DFT results

crystal  space group  system  theory  volume per atom [A^3/atom]  experiment
TaAgCu4  F-43m  -  HISS  13.3  -
Y4AsP2Se  P2/m  biaxial ε_∥ = +0.75%, (001) plane  DFT-PBEsol  22.9  -
La2ScAg  P4mm  -  DFT-PBEsol  26.6  -
HgSnF6  R-3  -  DFT-PBEsol  15.8  -
V5Ga  Cmmm  -  DFT (LDA)  12.7  -
Sc2GeTe  P6_3/mmc  +2.4% axial strain in the [11-20] direction  MACE-MPA-0 (machine-learned potential)  23.7  -
aluminium monosulfide (AlS)  R-3m  -  PET-OMAD-S+D3(BJ) (machine-learned potential)  20.5  -
SrMgZn  P4/nmm  -  AM05  27.6  -
Rb3AuCl2  I4/mmm  -  MS1  39.9  -
iron digermanide (FeGe2)  I4/mcm  biaxial ε_∥ = +0.8%, (110) plane  DFT-PBEsol  13.9  -
ScTiCu  P4/nmm  -  DFT-PBEsol  16.8  -
Ca2Co4B4ON  Cmmm  -  PET-OMat-S (machine-learned potential)  10.3  -
chalcopyrite beryllium silicon nitride  -  biaxial ε_∥ = -0.75%, (100) plane  DFT-PBEsol  8.3  unstrained BeSiN2 (Pna21): volume = 8.36 Å³/atom (diffraction)
cadmium silicon diphosphide chalcopyrite  -  -  DFT (r2SCAN)  21.2  -
ordered LiCl0.5I0.5  I-42d  biaxial ε_∥ = +1.5%, (001) plane  DFT (r2SCAN)  26.4  -
MgSc2O4  Fd-3m  -  DFT (r2SCAN)  12.0  -